{"compound": "InGa2AlP4", "space_group": "Cm", "method": "r2SCAN", "calculated maximum bandgap in the neighbourhood of the Fermi energy [eV]": 1.526, "calculated energy gap between occupied and unoccupied states [eV]": 1.526}
{"compound": "trigonal In3Ga4AlSe8", "space_group": "P3m1", "system": "Hg atom occupying a Ga lattice site (Hg_Ga) (site 1 of 4), x_Hg = 25%", "method": "r2SCANh", "calculated maximum bandgap in the neighbourhood of the Fermi energy [eV]": 0.460, "calculated energy gap between occupied and unoccupied states [eV]": 0.000}
{"compound": "monoclinic SnSi5", "space_group": "Cm", "method": "HSE06@PBE", "calculated maximum bandgap in the neighbourhood of the Fermi energy [eV]": 0.847, "calculated energy gap between occupied and unoccupied states [eV]": 0.847}
{"compound": "CaTi4P6O24", "space_group": "R-3", "system": "neutral Ti interstitial, 35-atom cell", "method": "PBEsol", "calculated maximum bandgap in the neighbourhood of the Fermi energy [eV]": 2.987, "calculated energy gap between occupied and unoccupied states [eV]": 0.000}
{"compound": "Sb2Se2Te", "space_group": "R-3m", "system": "Mg substituting for Sb, 12.5% Mg", "method": "r2SCAN+D3(BJ)", "calculated maximum bandgap in the neighbourhood of the Fermi energy [eV]": 0.626, "calculated energy gap between occupied and unoccupied states [eV]": 0.000}
{"compound": "orthorhombic ordered Ge1.5Si1.5N4", "space_group": "Imm2", "system": "Ga atom occupying a Ge lattice site (Ga_Ge) (6-fold site), sublattice concentration 1/6", "method": "r2SCAN", "calculated maximum bandgap in the neighbourhood of the Fermi energy [eV]": 2.633, "calculated energy gap between occupied and unoccupied states [eV]": 0.000}
{"compound": "rhombohedral GaBP2", "space_group": "R3m", "system": "Zn incorporated on the B sublattice, under +1.6% of biaxial strain in the (0001) plane ({111} on the underlying cubic axes), 14.3% Zn", "method": "PBE", "calculated maximum bandgap in the neighbourhood of the Fermi energy [eV]": 0.911, "calculated energy gap between occupied and unoccupied states [eV]": 0.000}
{"compound": "monoclinic K6Si2O7", "space_group": "P2_1/c", "method": "HSE06", "calculated maximum bandgap in the neighbourhood of the Fermi energy [eV]": 5.278, "calculated energy gap between occupied and unoccupied states [eV]": 5.278}
{"compound": "PbCl2-type thorium disulfide", "method": "HSE03", "calculated maximum bandgap in the neighbourhood of the Fermi energy [eV]": 1.651, "calculated energy gap between occupied and unoccupied states [eV]": 1.651}
{"compound": "MnZnS2", "space_group": "Cm", "system": "neutral Zn interstitial, 32-atom cell", "method": "PBE0", "calculated maximum bandgap in the neighbourhood of the Fermi energy [eV]": 1.603, "calculated energy gap between occupied and unoccupied states [eV]": 0.792, "total spin moment m_s of the cell [μ_B]": 2, "largest atomic spin magnetic moment [μ_B]": 4.413}
{"compound": "WSSe", "space_group": "P-6m2", "method": "PBE0", "calculated maximum bandgap in the neighbourhood of the Fermi energy [eV]": 2.113, "calculated energy gap between occupied and unoccupied states [eV]": 2.113, "experimental value": "WSSe (P3m1): optical gap 1.9 eV (film, 1 layer, 0 K, photoluminescence)"}
{"compound": "monoclinic GaAl5N6", "space_group": "Cm", "system": "neutral H interstitial (H_i), simulation box of 36 atoms", "method": "PBE", "calculated maximum bandgap in the neighbourhood of the Fermi energy [eV]": 2.544, "calculated energy gap between occupied and unoccupied states [eV]": 0.000}
{"compound": "orthorhombic KLaTi2O6", "space_group": "Amm2", "method": "PBEsol", "calculated maximum bandgap in the neighbourhood of the Fermi energy [eV]": 1.894, "calculated energy gap between occupied and unoccupied states [eV]": 1.894}
{"compound": "monoclinic SnSSe", "space_group": "C2/m", "system": "Nb atom occupying a Sn lattice site (Nb_Sn) (next to 2 S and 4 Se), x_Nb = 8.33%", "method": "PBE+D3(BJ)", "calculated maximum bandgap in the neighbourhood of the Fermi energy [eV]": 0.425, "calculated energy gap between occupied and unoccupied states [eV]": 0.000, "experimental value": "SnSSe (alloy, P-3m1): band gap 1.59 eV (nanostructure, diffuse reflectance)"}
{"compound": "pyrite-type zinc diselenide", "space_group": "Pa-3", "method": "PBE0", "calculated maximum bandgap in the neighbourhood of the Fermi energy [eV]": 2.364, "calculated energy gap between occupied and unoccupied states [eV]": 2.364}
{"compound": "rhombohedral Mg2GeSiO6", "space_group": "R3", "system": "neutral Mg vacancy (V_Mg) (site 1 of 2), simulation box of 40 atoms", "method": "HSEsol", "calculated maximum bandgap in the neighbourhood of the Fermi energy [eV]": 5.076, "calculated energy gap between occupied and unoccupied states [eV]": 0.238, "total spin moment m_s of the cell [μ_B]": 2, "largest atomic spin magnetic moment [μ_B]": 0.305}